Cs3Nb2Se11 (P21/c): theory against experiment

Volume
- calculated, r2SCAN+rVV10: 32.74 Å³/atom
- expt.: 33.03 Å³/atom (296 K, diffraction)